Computed values

[r2SCAN+rVV10] Pb3Si5 [Pmm2], +2% biaxial strain in the (001) plane: volume = 27 Å³/atom
[GFN1-xTB (tight binding)] Ge (germanium) [Cmcm, No. 63] (remark: without LO-TO splitting): top zone-centre optical mode = 239 1/cm [measured: Ge (Fd-3m): highest zone-centre phonon 301 cm⁻¹ (Raman spectroscopy)]
[PBE] In₂AlN₃ [P3̄m1, No. 164], under 2 GPa (remark: without LO-TO splitting): top zone-centre optical mode = 594 1/cm
[HSE06@PBE] Mg₂CdZnSe₄ [Pm, No. 6]: calculated minimum direct band gap = 2.356 eV
[PBE] Ta₂S₅ [I4/mmm, No. 139]: volume = 34 Å³/atom
[HSE06@PBE] Cs3RbCl4 [Cmmm]: calculated bandgap = 6.2 eV
[LDA] InAlN₂ [P3m1, No. 156], -1.5% uniaxial strain parallel to [0001]: calculated bandgap = 1.1 eV [measured: Al0.5In0.5N (alloy, wurtzite, P63mc): optical gap 2.56 eV (film, sputtered on sapphire, degenerate n-type 10^20-10^21 cm-3, Burstein-Moss shifted)]
[HSEsol] Pb₃ZrTi₂O₉ [Cmmm, No. 65], under 8 GPa: calculated bandgap = 3.2 eV
[PBEsol] SrTaP2Cl [Ima2], +1.2% biaxial strain in the (001) plane: calculated bandgap = 0.0 eV
[SevenNet-0 (machine-learned potential)] Sc₂AgGeN₄ [P6̄m2, No. 187]: ΔHf = -0.6 eV per atom
[PBEsol] SnP₅, two-dimensional (2D) nanosheet: mean density of states in a window of roughly ±0.2 eV centred on EF = 0.364 states/eV per atom
[PBE] Fe₂O₃ (iron sesquioxide) [R3̄c, No. 167], -1% uniaxial strain parallel to [0001]: volume = 9 Å³/atom [measured: unstrained Fe2O3 (R-3c): volume 10.04 Å³/atom (diffraction)]